r2SCAN+rVV10 gives Ca3NiP2 (space group Pnma) a crystal density of 3.15 g/cm3, an energy relative to competing phases of 29 meV atom⁻¹, a cohesion energy of 4.19 eV per atom and a DOS(EF) of 0.13 per eV per atom.
r²SCAN gives Mo2Al3Si (space group P3112) a crystal density of 5.69 g/cm3, a cohesion energy of 4.75 eV per atom and a DOS(EF) of 0.348 per eV per atom.
r²SCAN predicts that Ta4C3 (space group P63/mmc) has a volume of 12.4 A^3/atom.
the study of a defect in HSE06 (with r2SCAN+rVV10's lattice and size correction) gives a S vacancy in GeSeS (space group P21/c) a HSE06 donor charge transition level below the conduction band minimum of 2.48 eV and a depth of the deepest S vacancy level from the nearest band edge (HSE06) of 0.64 eV.
HSE gives Pr2Ti3O9 (space group Pnma) (remark: 4f levels left out) a calculated energy band gap of 3.82 eV.
r²SCAN predicts that Nb5ZnC4 (space group R3m) (treated as non-magnetic) has a volume of 12.6 A^3/atom.
r²SCAN predicts that Nb6AgBi (space group Cmcm) has an E_form of 0.05 eV per atom.
r2SCAN+rVV10 gives CaTbAlTe4 (space group Pnma) a volume of 35.0 A^3/atom.
HSE predicts that Tl3TaO4 (space group Pmn21) has an E_form of -1.60 eV per atom.
r2SCAN+rVV10 gives the (0001) surface of Ho3Er3Ta4B20 (space group P6/mmm) a surface energy of 3.25 J/m².
r2SCAN, against HSE06's band edges gives a Li vacancy in LiAlGeSiN4 (space group I-4) an acceptor charge transition level referenced to the VBM of 1.51 eV and an ionization energy of the deepest defect level, measured from the nearer band edge of 1.51 eV.
r²SCAN gives the (001) surface plane of Ba2MgO2F2 (space group I4/mmm) a semilocal ionization energy of 3.17 eV and an EA (semi-local DFT) of -0.65 eV.
r2SCAN+rVV10 predicts that Na3BiO4 (space group P2/c) has an E_form of -1.57 eV per atom. When Na3BiO4 (P2/c) is measured, the formation enthalpy is -288 kcal/mol (298 K).
r2SCAN+rVV10 predicts that IrN3F2 (space group Fdd2) has a crystal density of 4.62 g/cm3, an energy relative to competing phases of 55 meV atom⁻¹ and a cohesion energy of 4.64 eV per atom.
HSE predicts that TiSn2 (space group P6222) has a calculated energy band gap of 0.00 eV.
r²SCAN gives CaFe2Al3 (space group P6/mmm) a bulk modulus B0 of 84 GPa.
the study of a defect (r2SCAN, against HSE06's band edges) predicts that a P substitutional on S in SrCuMgGaS4 (space group P31) has a defect formation energy at mid-gap under the most favorable growth conditions of 1.28 eV.
r²SCAN predicts that Ni2GaSi3 (space group C2221) has a net spin moment of 0.00 Bohr magnetons per atom.
r2SCANh gives HgIr2Se4 (space group Fd-3m) a net spin moment of 0.00 Bohr magnetons per atom.
r²SCAN predicts that Ti6RhGa (space group P4/mmm) has a net spin moment of 0.76 Bohr magnetons per atom.
HSE gives LiCu5Mg3Zn4Al4Se16 (space group P1) a calculated energy band gap of 2.07 eV.
r²SCAN predicts that BiAlF6 (space group R-3) has a bulk modulus B0 of 102 GPa.
GGA-PBEsol gives the (001) surface of Ti3Al7 (space group C2/m) a surface energy of 1.32 J/m².
HSE06+D3 predicts that chalcopyrite beryllium silicon nitride has a volume of 8.1 A^3/atom. Experimentally, BeSiN2 (Pna21) has a volume of 8.36 Å³/atom (diffraction).
r²SCAN predicts that LiMgSbO4 (space group I-42d) has a crystal density of 4.63 g/cm3, an energy relative to competing phases of 25 meV atom⁻¹ and a cohesion energy of 4.62 eV per atom.
r2SCAN+rVV10 gives GeTeSe (space group P-4) a bulk modulus B0 of 21 GPa.
r²SCAN predicts that the (111) surface plane of Zn4TeO7 (space group F-43m) (remark: may be polar) has a surface energy of 1.08 J/m².
r²SCAN gives WC-type ZrSe (space group P-6m2) an elongation ratio of the Wulff shape of 1, a flatness of the Wulff polyhedron of 1, a percentage of total facet area from the dominant form in the equilibrium morphology of 49 %, a ⟨γ⟩_Wulff of 1.46 J/m², a 5 nm particle formation energy of -1.324 eV per atom and a sphericity of the Wulff shape of 0.96.
r²SCAN gives the He interstitial in Gd2Si2O7 (gadolinium pyrosilicate) (space group C2/m) a change in total magnetization of the cell upon insertion of one He atom of 0.00 μB.
r²SCAN gives the (100) surface plane of AuVO3 (space group Pbcm) a surface energy of 0.05 J/m².
HSE predicts that BaAu2SnSe4 (space group P422) has a calculated energy band gap of 1.30 eV.
r2SCAN+rVV10 predicts that Hg3W8Se16 (space group P-3m1) has an E_form of -0.51 eV per atom.